Computed values

alpha-AlTi₃C₂ | PBEsol, harmonic, on the crystal relaxed again in that (remark: without LO-TO splitting) | highest phonon wavenumber at q = 0 (without LO–TO splitting) 673 1/cm [experimental value: highest zone-centre phonon 663 cm⁻¹ (by Raman scattering)]